Simulation summary

compound  symmetry  functional  volume [Å³/atom]  lab value
MgAg6In  P4/mmm  r²SCAN  17.9  -
orthorhombic AlMn4Zr5  Pmmm  r²SCAN  18.9  -
triclinic Ag3Au5  P-1  r²SCAN  17.5  -
orthorhombic Ba2HgS5  Pnma  r2SCAN+rVV10  27.4  volume 27.67 Å³/atom (293 K, diffraction)
orthorhombic MgN6Si2Sr4  Fddd  r²SCAN  15.4  -
tetragonal FeMn6N2Sn  P4/mmm  r²SCAN  12.9  -
tetragonal AgF6HgTl  P42nm  r²SCAN  16.6  -
PS2F  Pnna  r2SCAN+rVV10  21.1  -
orthorhombic In4PbSr3  Cmcm  r²SCAN  31.6  -
monoclinic C4H6HgN8S2  P21/c  r2SCAN+rVV10  11.5  volume 12.20 Å³/atom (293 K, diffraction)
orthorhombic Ba2CdP2  Cmc21  r2SCAN+rVV10  30.2  -
triclinic B8Eu3O16  P-1  r²SCAN  9.3  -
orthorhombic Ba2Ga5Ge  Cmcm  r²SCAN  25.0  -
triclinic Al4Gd4O11  P1  r²SCAN  10.8  -
Cs2PuI2Br4  C2/m  r2SCAN+U  42.3  -
Hf4CoP  P4/mcc  r²SCAN  17.8  -
monoclinic CaGe2O6V  C2/c  r2SCAN+U  12.2  -
orthorhombic In3Sc3Zr2  Immm  r²SCAN  22.6  -
monoclinic Ca2GaPt2Sn3  Cm  r²SCAN  21.9  -
trigonal Mn4NbW  P-3m1  r²SCAN  14.0  -
monoclinic Ba6Br2ISb3  C2/m  r2SCAN+rVV10  42.9  -
ZrRhZn  P-62m  r²SCAN  16.7  -
K2ScHCl6  C2/m  r2SCAN+rVV10  24.8  -
cubic Ba6Ca16Sr7  Fm-3m  r²SCAN  54.1  -